Computed values

Within GGA-PBEsol, CaLa2ZrO6 in P21/c is found to have a formation energy from the elements of -3.4 eV per atom.

Within rev-vdW-DF2, FeWS3Se in P3m1 (under 0.5 GPa pressure) is found to have a volumetric strain of -1.064 %.

Pb5Sn5S6Te4 in Cm ((100) in-plane biaxial strain of -1.2%) was studied in GGA-PBEsol, where its d_max from Te to its first coordination shell equals 3.284 angstrom and its out-of-plane strain ε_⊥ for the (100) orientation equals 0.355 %.

CsW2N6 in Fd-3m (at 5 GPa) was studied in GGA-PBE, where its V/N equals 16 Å³ per atom.

NiCuMg in P3m1 was studied in GGA-PBEsol, where its volumetric mass density equals 6.230 g cm⁻³, its average distance from each atom to its closest neighbor equals 2.539 angstrom, its lattice parameter along the a axis equals 2.706 angstrom, its lattice parameter c equals 12.32 angstrom and its average of the 12 shortest interatomic distances from the Mg site equals 2.665 angstrom.

Within GGA-PBEsol, SrTiO3 (strontium titanate) in P4mm is found to have a V/N of 12 Å³ per atom. In experiments on SrTiO3 (Pm-3m), the volume is 11.91 Å³/atom (diffraction).

Within MACE-MPA-0 (machine-learned potential), WTiV2Si4 in Pmm2 (-2.25% biaxial strain in the (100) plane) is found to have an energy relative to the unstrained structure of 3.936 meV atom⁻¹ and an average in-plane normal stress (+ tensile, − compressive) of -1.195 GPa.

Within WC, Dy2CF2 in P-3m1 is found to have a calculated E_gap of 0.0 eV.

HfZrMo4N6 in P3m1 ((0001) in-plane biaxial strain of +1.6%) was studied in GGA-PBE, where its lattice parameter along the a axis equals 2.975 angstrom, its lattice parameter c equals 17.19 angstrom, its volumetric mass density equals 9.294 g cm⁻³, its average distance from each atom to its closest neighbor equals 2.220 angstrom, its shortest bond length from Mo to its first coordination sphere equals 2.198 angstrom and its d_max from Mo to its first coordination shell equals 2.233 angstrom.

Mn2CoCuSb2 in R3m was studied in PET-OMat-S (machine-learned potential), where its G_Hill equals 46.06 GPa, its Hill-averaged Young's modulus equals 118.7 GPa, its C11 equals 155.2 GPa, its C12 equals 67.83 GPa, its C13 equals 58.30 GPa and its C33 equals 163.2 GPa.

Within r²SCAN, MnSiN2 (manganese silicon nitride) in Pna21 (ISPIN = 1) is found to have a lattice parameter along the a axis of 5.161 angstrom, a cell length b of 6.219 angstrom, a lattice parameter c of 4.790 angstrom, a volumetric mass density of 4.797 g cm⁻³ and an average distance from each atom to its closest neighbor of 1.786 angstrom. Experiment gives MnSiN2 (Pna21) a = 5.248, b = 6.511, c = 5.07 Å (diffraction, on the paper's own axes). Experiment gives MnSiN2 (β-NaFeO2 type, Pna21) a density of 4.22 g/cm³ (directly measured, not X-ray).

Within GGA-PBEsol, MgNi2P in Pnma (-0.5% strain applied along the [001] axis) is found to have a d_max from Ni to its first coordination shell of 2.820 angstrom and an average transverse strain of 0.150 %.

Within RPBE, Mg3Zn3SSe5 in P3m1 (keeping the Cd3Zn3SSe5 lattice) is found to have a directionally averaged hole effective mass (harmonic mean) of 0.436 m₀.

half-Heusler ScAuSn was studied in GGA-PBEsol (remark: doubtful: the gap is so narrow that the bands may be crossed or inverted), where its calculated min. direct gap equals 1.385 eV.

FePtNi4 in P3m1 ((0001) in-plane biaxial strain of +0.5%) was studied in GGA-PBEsol, where its mean density of states in a window of roughly ±0.2 eV centred on E_F equals 1.425 states/eV per atom, its spin polarization ratio near the Fermi energy equals -73.55 %, its largest atomic spin magnetic moment equals 2.525 Bohr magnetons, its energy relative to the unstrained structure equals 0.870 meV atom⁻¹ and its average in-plane normal stress (+ tensile, − compressive) equals 2.127 GPa.

Within PW91, Y2SnTiO6 in R32 is found to have an electron effective mass of 4.29 m₀.